When K₂Hf₄Cr₂O₁₃ in C2/m, monoclinic is calculated with PBE+U, the largest on-site spin moment is 2.140 Bohr magnetons.

When a nanosheet of NiBr₂ (nickel dibromide) is calculated with WC, the largest on-site spin moment is 1.371 Bohr magnetons.

We ran DFT-HSE06 on TiVO4 in Pmc21 and found that its largest on-site spin moment is 0.772 Bohr magnetons.

We ran DFT-r2SCAN on a nanosheet of CuNiO₄ (isotropic in-plane strain of +2%) and found that its largest on-site spin moment is 0.382 Bohr magnetons, its strain energy is 8.890 meV atom⁻¹ and its average in-plane stress (tensile positive) is 3.036 N/m.

We ran DFT-PBE on NiAg3 in Pm-3m (on the lattice of PtAg3) and found that its largest on-site spin moment is 0.000 Bohr magnetons, its modulus of rigidity (Hill average) is 22.64 GPa, its Hill-averaged Young's modulus is 61.77 GPa, its C11 is 87.01 GPa, its C12 is 70.05 GPa and its C44 is 42.62 GPa.

We ran PBE+U on NaCoTiO₄ in Pnma, orthorhombic and found that its largest on-site spin moment is 0.000 Bohr magnetons.

We ran PW91 on Co3O4 in Fd-3m (+2.4% biaxial strain in the (111) plane, other dimensions held) and found that its largest on-site spin moment is 2.313 Bohr magnetons. When unstrained Co3O4 (spinel, Fd-3m) is measured, the ordered moment is 3.4 μB (for Co, neutron diffraction).

We ran DFT-PBE on KNaNiF4 in Fmm2 and found that its largest on-site spin moment is 1.584 Bohr magnetons.

When BaMnAsCl in Cm, monoclinic (under biaxial strain of +3.6% in the (001) plane, other dimensions fixed) is calculated with rev-vdW-DF2, the largest on-site spin moment is 4.119 Bohr magnetons, the strain energy is 19.03 meV atom⁻¹ and the average in-plane normal stress (+ tensile, − compressive) is 2.824 GPa.

When Mn₂SeTe in P2/m, monoclinic (uniaxial [001] strain of +1.5%) is calculated with DFT-PBE, the largest on-site spin moment is 4.077 Bohr magnetons, the strain energy is 1.263 meV atom⁻¹ and the axial stress under uniaxial loading (tensile positive) is 1.434 GPa.

We ran DFT-r2SCAN on Cr3Ag4CdO8 in R-3m and found that its largest on-site spin moment is 2.880 Bohr magnetons.

We ran DFT-HSE06 on Li4Nb3Mn3Te2O16 in Cm (remark: not the ground state) and found that its largest on-site spin moment is 4.160 Bohr magnetons.

When Rb₃CrGe₂O₇ in P6₃/mmc, hexagonal is calculated with DFT-r2SCAN, the largest on-site spin moment is 2.850 Bohr magnetons.

When TlNiO2F2 in P21/m is calculated with DFT-r2SCAN, the largest on-site spin moment is 1.040 Bohr magnetons.

When CoNiF₄ in P2₁/c, monoclinic (ε = -2.25% along [010], all other strain components zero) is calculated with DFT-PBEsol, the largest on-site spin moment is 2.595 Bohr magnetons, the strain energy is 3.156 meV atom⁻¹ and the axial stress under uniaxial loading (tensile positive) is -3.117 GPa.

When Ho₃ScN₄ in Pm3̄m, cubic is calculated with DFT-PBEsol (remark: not the ground state), the largest on-site spin moment is 3.860 Bohr magnetons.

We ran revPBE on a sheet of NiSnO2Cl2 (-0.75% uniaxial strain along a shortest lattice vector) and found that its largest on-site spin moment is 1.562 Bohr magnetons, its strain energy is 0.542 meV atom⁻¹ and its uniaxial stress (tension positive) is -0.820 N/m.

We ran DFT (LDA) on MnAlF₅ in Immm, orthorhombic and found that its largest on-site spin moment is 4.869 Bohr magnetons. In the lab, MnAlF5 (phase not stated) shows an ordered moment of 4.05 μB (for Mn, 1.2 K).

We ran DFT-HSE06 on Ba₂RuTaO₆ in P4/mmm, tetragonal ((001) plane strained biaxially by +1%) and found that its largest on-site spin moment is 0.785 Bohr magnetons.

When FePtGe₂ in P2₁, monoclinic ((001) plane strained biaxially by -2.4%) is calculated with WC, the largest on-site spin moment is 1.596 Bohr magnetons.

When HgFe2As4O14 in P-1 is calculated with DFT-r2SCAN, the largest on-site spin moment is 4.180 Bohr magnetons.

We ran DFT-PBEsol on Fe2TiO5 in Cmcm and found that its largest on-site spin moment is 3.805 Bohr magnetons.

When Cd₄Mn₂S₃Se₃ in P3m1, trigonal is calculated with DFT-PBE, the largest on-site spin moment is 4.793 Bohr magnetons.

When CrTeO₃F in P2₁/c, monoclinic is calculated with DFT-r2SCAN, the largest on-site spin moment is 2.870 Bohr magnetons.

When NaFeO2 in R-3m (spins alternating (10-11) planes) is calculated with rev-vdW-DF2, the largest on-site spin moment is 0.986 Bohr magnetons. Experiment gives NaFeO2 (β, Pna21) an ordered moment of 4.2 μB (for Fe, 290 K).

We ran DFT-r2SCAN on Sr₂MnAs₂O₉ in C2/c, monoclinic and found that its largest on-site spin moment is 2.880 Bohr magnetons.

When CdMnSeTe in Cm, monoclinic (ε = +1.5% along [100], all other strain components zero) is calculated with DFT-r2SCAN, the largest on-site spin moment is 4.188 Bohr magnetons.

We ran DFT-r2SCAN on LiNiI3O9 in P-1 and found that its largest on-site spin moment is 1.700 Bohr magnetons.

We ran DFT-PBE on BaMnSb₂ in I4/mmm, tetragonal and found that its largest on-site spin moment is 3.782 Bohr magnetons. When it is measured, the ordered moment is 3.95 μB (for Mn, at 4 K, by neutron diffraction, on a single crystal).

When Sc₂CrPdSi₃ in Pnma, orthorhombic is calculated with DFT-PBE, the largest on-site spin moment is 2.820 Bohr magnetons.

We ran DFT-r2SCAN on MgCoO₂ in R3̄m, rhombohedral and found that its largest on-site spin moment is 2.661 Bohr magnetons.

When GeCo in Pm3̄m, cubic (ferromagnetic (111) sheets with alternating magnetization) is calculated with DFT-r2SCAN, the largest on-site spin moment is 0.000 Bohr magnetons.